Calculated properties

| Formula | Symmetry | Method | Result | lab value |
|---|---|---|---|---|
| triclinic Sr(ClO4)2·4H2O | P-1, #2 | r2SCAN+rVV10 | rate of change of the band gap with pressure 78.5 meV/GPa; theoretical bandgap volume deformation potential αV -1.96 eV; theoretical volume deformation potential of the minimum direct band gap -1.80 eV; K 25.0 GPa | - |
| monoclinic C3H2AgN3O2 | P21/c, #14 | r2SCAN+rVV10 | rate of change of the band gap with pressure -73.8 meV/GPa; theoretical bandgap volume deformation potential αV 2.04 eV; theoretical volume deformation potential of the minimum direct band gap 2.23 eV; K 27.7 GPa | - |
| monoclinic BaSeS3 | P21/m, #11 | r2SCAN+rVV10 | rate of change of the band gap with pressure -45.5 meV/GPa; theoretical bandgap volume deformation potential αV 1.15 eV; theoretical volume deformation potential of the minimum direct band gap 1.15 eV; K 25.3 GPa | - |
| NH4VO3 | Pbcm | r2SCAN+rVV10 | rate of change of the band gap with pressure -18.9 meV/GPa; theoretical bandgap volume deformation potential αV 0.84 eV; theoretical volume deformation potential of the minimum direct band gap 0.41 eV; K 44.4 GPa | - |
| trigonal Nb2BaO6 | P-31m, #162 | r2SCAN meta-GGA | rate of change of the band gap with pressure 5.2 meV/GPa; theoretical bandgap volume deformation potential αV -0.41 eV; theoretical volume deformation potential of the minimum direct band gap -0.38 eV; K 80.3 GPa | - |
| CaLaAlO4 | I4mm | r2SCAN meta-GGA | rate of change of the band gap with pressure -2.1 meV/GPa; theoretical bandgap volume deformation potential αV 0.35 eV; theoretical volume deformation potential of the minimum direct band gap 0.34 eV; K 169 GPa | - |
| hexagonal GaInO3 | - | r2SCAN meta-GGA | rate of change of the band gap with pressure 40.3 meV/GPa; theoretical bandgap volume deformation potential αV -7.97 eV; theoretical volume deformation potential of the minimum direct band gap -8.63 eV; K 198 GPa | - |
| monoclinic Ag3As2O8 | P21/c, #14 | r2SCAN meta-GGA | rate of change of the band gap with pressure 25.1 meV/GPa; theoretical bandgap volume deformation potential αV -1.85 eV; theoretical volume deformation potential of the minimum direct band gap -1.62 eV; logarithmic derivative of the magnetic moment with respect to volume 0.13; K 73.6 GPa | - |
| tetragonal C4H6CuN3 | I-42d, #122 | r2SCAN+rVV10 | rate of change of the band gap with pressure -109 meV/GPa; theoretical bandgap volume deformation potential αV 2.84 eV; theoretical volume deformation potential of the minimum direct band gap 2.02 eV; K 26.1 GPa | - |
| monoclinic KAuN12 | C2/c, #15 | r2SCAN meta-GGA | rate of change of the band gap with pressure -58.4 meV/GPa; theoretical bandgap volume deformation potential αV 0.79 eV; theoretical volume deformation potential of the minimum direct band gap 0.38 eV; K 13.5 GPa | - |
| CrNb2O6 | C2/m | r2SCAN+U | rate of change of the band gap with pressure -32.8 meV/GPa; theoretical bandgap volume deformation potential αV 3.87 eV; logarithmic derivative of the magnetic moment with respect to volume 0.03; K 118 GPa | - |
| PbCrO4 | Pnma | r2SCAN meta-GGA | rate of change of the band gap with pressure -17.9 meV/GPa; theoretical bandgap volume deformation potential αV 0.41 eV; theoretical volume deformation potential of the minimum direct band gap 0.44 eV; K 23.0 GPa | PbCrO4 (P21/c): pressure slope of the gap = -46 meV/GPa (by optical absorption, on a natural single crystal), bulk modulus = 57 GPa (powder, 295 K, X-ray diffraction in a diamond cell) |